Bi2 Cd1 Ti1 (space group R-3m, rhombohedral) | PBE | D(E) averaged from about 0.2 eV below to about 0.2 eV above EF 0.732 states/eV per atom | avg. Fermi velocity vF 5.390 10⁵ m/s
Fe1 Pt3 (space group C2/m, monoclinic) | PET-OMat-S (machine-learned potential) (remark: not the ground state) | volume per atom 14.5 A^3/atom; vs observed: Fe1 Pt3 (Pm-3m): volume 14.42 Å³/atom (diffraction)
monoclinic AlNbO4 (space group C2/m), +3.6% shear strain between [001] and [010] | HSE06@PBE | calculated minimum direct band gap 5.934 eV
ordered Cd0.5Zn0.5S0.75Se0.25 (space group P3m1, trigonal), +3% biaxial strain in the (0001) plane, other dimensions held | PBEsol | lowest ω_opt(Γ) (< 0 if imaginary) 32.15 cm^-1
cobalt dichloride (CoCl2), freestanding sheet, +1.2% biaxial strain in its plane | PBE | electron affinity χ 5.94 eV
Pt2 Sr1 (space group Fd-3m, cubic) | r2SCAN (remark: without LO-TO splitting) | maximum zone-center phonon frequency (no LO-TO splitting) 190 cm^-1
Co3 Cu3 Ni2 (space group Pmm2, orthorhombic) | PET-OMat-S (machine-learned potential) | GH 71.08 GPa | E_VRH 188.3 GPa | ν (Hill average) 0.325 | longitudinal wave velocity of the polycrystalline aggregate 5.514 km s⁻¹ | S-wave velocity of the polycrystalline material 2.808 km s⁻¹ | Debye temperature from elastic constants 419.1 K
wurtzite zinc(II) sulfide (space group P6_3mc, hexagonal) | PBEsol | volume per atom 19.3 A^3/atom; vs observed: volume 19.81 Å³/atom (diffraction)
L12 Ag3In (space group Pm-3m) | SevenNet-l3i5 (machine-learned potential) | incompressibility 78 GPa
C1 Hf2 Si1 (space group Pmmn, orthorhombic) | PET-OMat-S (machine-learned potential) | volume per atom 15.8 A^3/atom
Sn2SeTe, sheet, +3% biaxial strain in its plane | PBEsol (remark: doubtful: the k-points may have missed a band edge, or a crossing of bands) | calculated energy gap 0.77 eV
ordered GaP0.5Sb0.5 (space group P3m1, trigonal), on the lattice of In2PSb | PET-OMAD-S (machine-learned potential) | C44 23.64 GPa | ν (Hill average) 0.055 | longitudinal wave velocity of the polycrystalline aggregate 3.570 km s⁻¹ | S-wave velocity of the polycrystalline material 2.450 km s⁻¹ | Debye temperature from elastic constants 256.3 K
Al1 In2 N3 (space group Cmcm, orthorhombic) | GLLB-SC | direction-averaged hole mass mh (harmonic mean) 0.948 m0
Ta3VO8 (space group P2/m) | LDA | D(E) averaged from about 0.4 eV below to about 0.4 eV above EF 0.476 states/eV per atom | spin polarisation near the Fermi level 31.76 % | largest atomic spin magnetic moment 1.610 Bohr magnetons
Cu1 In2 O6 Sn1 (space group P-6m2, hexagonal), at 5 GPa | r²SCAN+rVV10 (remark: doubtful: the average over energy may be far from the value at the Fermi level itself, and can even change the other way) | D(E) averaged from about 0.2 eV below to about 0.2 eV above EF 0.103 states/eV per atom | spin polarisation near the Fermi level -45.36 %
Bi1 Na1 O2 (space group R-3m, rhombohedral) | LDA (remark: doubtful: the gap is so narrow that the bands may be crossed or inverted) | calculated minimum direct band gap 1.665 eV